* AsBGaP [R3m, No. 160], biaxial ε_∥ = +1.2%, (0001) plane: r2SCAN volume per atom 17.3 Å³ per atom
* Zr5Ni4Al [P4/m]: PBEsol volume per atom 16.6 Å³ per atom
* Nb₂ScTa₆ [P3̄m1, No. 164], uniaxial strain ∥ [112̄0]: +2%: PBEsol volume per atom 18.1 Å³ per atom
* BrH₂La [R3̄m, No. 166]: rev-vdW-DF2 volume per atom 18.5 Å³ per atom
* AlIn₆Sb₇ [R3m, No. 160], uniaxial strain ∥ [0001]: +1%: r2SCAN volume per atom 34.6 Å³ per atom
* TaTi₃V₆W₂ [R3̄m, No. 166], R3̄m-ordered, unlike-pair fraction 50%: PBEsol volume per atom 15.0 Å³ per atom
* Co5Pd2Ni5 [C2/m], -2% biaxial strain in the (010) plane: r2SCAN volume per atom 11.2 Å³ per atom
* AuRh₇ [Fm3̄m, No. 225]: GFN1-xTB (tight binding) volume per atom 14.7 Å³ per atom
* IrSr₂ [C2/m, No. 12]: HSE12s+SOC volume per atom 32.5 Å³ per atom
* Fe₂Pd₂Pt₃ [C2/m, No. 12]: EAM (force field) volume per atom 13.7 Å³ per atom
* Ag₂Co₅Cu [Cmmm, No. 65]: r2SCAN volume per atom 12.7 Å³ per atom
* rutile-type silicon dioxide: SevenNet-0 (machine-learned potential) volume per atom 8.0 Å³ per atom [experimental value: volume 7.75 Å³/atom (diffraction)]
* hexagonal gallium(II) telluride, under 8 GPa: r²SCAN+D3(BJ) volume per atom 25.5 Å³ per atom [experimental value: GaTe (C2/m) at ambient pressure: volume 29.94 Å³/atom (diffraction)]
* Ag₆AlCo [P4/mmm, No. 123]: r2SCAN (remark: not the ground state) volume per atom 16.4 Å³ per atom
* Sc2AsSb [P4/mmm]: SevenNet-l3i5 (machine-learned potential) volume per atom 23.1 Å³ per atom
* BaISe [Immm, No. 71]: PET-MAD-S 1.6 (machine-learned potential) volume per atom 41.6 Å³ per atom
* Pb2ZnWO6 [Fm-3m]: PET-OMAD-S (machine-learned potential) volume per atom 12.7 Å³ per atom
* RbPbCl₃ (rubidium lead trichloride) [R3̄c, No. 167]: MACE-MPA-0 (machine-learned potential) volume per atom 35.7 Å³ per atom
* MoNbSe₄ [P3̄m1, No. 164], uniaxial strain ∥ [112̄0]: +1.5%: r²SCAN+D3(BJ) volume per atom 21.4 Å³ per atom
* Mo₃Te₄ [R3̄, No. 148], uniaxial strain ∥ [0001]: -1%: HISS volume per atom 25.6 Å³ per atom [experimental value: unstrained Mo3Te4 (R-3): volume 24.94 Å³/atom (293 K, diffraction)]
* Fe₂N₆Y [P6/mmm, No. 191]: SCAN+rVV10 volume per atom 9.5 Å³ per atom
* Ba₂InPSb [P2₁/m, No. 11], under 1 GPa: PBEsol volume per atom 33.3 Å³ per atom
* AgAlPdZn [F4̄3m, No. 216]: MACE-MPA-0 (machine-learned potential) volume per atom 15.3 Å³ per atom
* Al₃BGaP₅ [Cm, No. 8], uniaxial strain ∥ [001]: +2%: PBEsol volume per atom 18.5 Å³ per atom